Computed values

trigonal GaAlN₂ (No. 156); MACE-MPA-0 (machine-learned potential); V/N: 11.2 Å^3/atom
wurtzite aluminum arsenide; PET-MAD-S 1.6 (machine-learned potential); V/N: 22.9 Å^3/atom [measured: AlAs (F-43m): volume 22.67 Å³/atom (diffraction)]
trigonal W₂SnS₆ (No. 156); DFT (LDA) (remark: doubtful: it includes the strain energy of another functional's geometry); ΔEf: -0.65 eV atom⁻¹
argutite (germania), under 10 GPa pressure; DFT (PBEsol) (remark: without LO-TO splitting); top zone-centre optical mode: 869 cm^-1 [measured: GeO2 (rutile-type, P42/mnm) at ambient pressure: highest zone-centre phonon 873 cm⁻¹ (300 K, micro-Raman spectroscopy)]
monoclinic manganese phosphorus trisulfide (MnPS₃) (No. 12); DFT (LDA) (remark: doubtful: it includes the strain energy of another functional's geometry); ΔEf: -0.38 eV atom⁻¹
Al2PAs (Cm); PBEsol+D3(BJ) (remark: doubtful); electron effective mass m*: 0.32 m_0
trigonal titania (TiO₂) (No. 152); DFT (PBE); V/N: 20.1 Å^3/atom [measured: TiO2 (P42/mnm): volume 10.39 Å³/atom (diffraction)]
tetragonal MgReSbBi (No. 139); DFT (PBEsol); V/N: 22.2 Å^3/atom
trigonal InScN₂ (No. 156); GW (G₀W₀@LDA); calculated electronic band gap: 2.31 eV
SnHfS4 (P3m1); HSE06@PBE; calculated electronic band gap: 1.91 eV
rhombohedral TiWCN (No. 160); rev-vdW-DF2; V/N: 10.1 Å^3/atom
PbZrO2Se (P4/mmm), at 10 GPa; MACE-MPA-0 (machine-learned potential); V/N: 18.0 Å^3/atom
orthorhombic Au₂GaAl₃ (No. 47); DFT (PBE); V/N: 19.4 Å^3/atom
monoclinic CdPb₃TeSe₃ (No. 8); MACE-MPA-0 (machine-learned potential) (remark: doubtful); ΔEf: -0.48 eV atom⁻¹
Ge3Hf3N8 (P-6), -3% biaxial strain in the (0001) plane, other dimensions held; TPSS; calculated lowest direct bandgap: 1.569 eV
trigonal WMoN₂ (No. 156), P3m1 ordered phase, 6% dissimilar pairs; DFT (LDA); density of states N(E) averaged over approximately EF ± 0.4 eV: 0.364 states/eV per atom; energy measured from that of the P3m1 ordering with an unlike-pair fraction of 12%: 3.017 meV per atom
cubic Eu₃Fe₆Ga₂ (No. 229); PBE+U; net spin moment: 0.79 μ_B/atom
hexagonal Ga₂NP (No. 187); rev-vdW-DF2; ΔEf: 0.39 eV atom⁻¹
monoclinic Bi₂Sb₂S₃Te₃ (No. 8); MACE-MPA-0+D3(BJ) (machine-learned potential); lowest ω_opt(Γ) (< 0 if imaginary): 38.43 cm^-1
wurtzite-derived magnesium germanium nitride; SevenNet-l3i5 (machine-learned potential); ΔEf: -0.62 eV atom⁻¹
greenockite (cadmium sulphide), +0.75% equibiaxial strain in (0001); SevenNet-0 (machine-learned potential); V/N: 26.5 Å^3/atom [measured: unstrained CdS (P63mc): volume 25.12 Å³/atom (diffraction)]
cubic rhodium germanide (RhGe) (No. 221), applied [110]–[001] shear of +4.5%; SCAN; density of states N(E) averaged over approximately EF ± 0.2 eV: 1.054 states/eV per atom; average vF: 3.755 10⁵ m/s; strain energy Es: 4.110 meV per atom; shear stress τ: 2.013 GPa
monoclinic Hf₅ZrCN₅ (No. 8); PET-OMat-S (machine-learned potential); lowest ω_opt(Γ) (< 0 if imaginary): 97.83 cm^-1
trigonal Sn₂S₂SeTe (No. 156), +1.5% equibiaxial strain in (0001); revPBE+D3(BJ); density of states N(E) averaged over approximately EF ± 0.2 eV: 0.235 states/eV per atom
Sb2S3, sheet; revPBE+D3(BJ); electron effective mass m*: 0.24 m_0
hexagonal Ca₂H₃PO₆ (No. 189), +3.6% strain along [0001], no Poisson relaxation; PBE0@PBE; calculated lowest direct bandgap: 4.290 eV
orthorhombic BWO (Bi₂WO₆) (No. 41); DFT (PBEsol); V/N: 13.7 Å^3/atom [measured: Bi2WO6 (Pca21): volume 13.53 Å³/atom (296 K, diffraction)]
KOs2S6 (Fd-3m), at 4 GPa; DFT (PBE); V/N: 22.2 Å^3/atom
monoclinic Zr₂Ti₂Ge₃Si₅ (No. 5); PET-OMat-S (machine-learned potential); ΔEf: -0.48 eV atom⁻¹
tetragonal LaPrV₂O₆ (No. 123); DFT (PBE); calculated electronic band gap: 0.00 eV
tetragonal thorium diantimonide (ThSb₂) (No. 129); DFT (r2SCAN); C33: 111.8 GPa; C44: 24.36 GPa; isotropic Poisson ratio (VRH): 0.305; polycrystalline P-wave velocity: 3.741 km/s; isotropic aggregate VS: 1.980 km/s; elastic Debye temperature θD: 212.4 K
orthorhombic PbSi₂Ge₃ (No. 22); DFT (LDA); calculated electronic band gap: 0.00 eV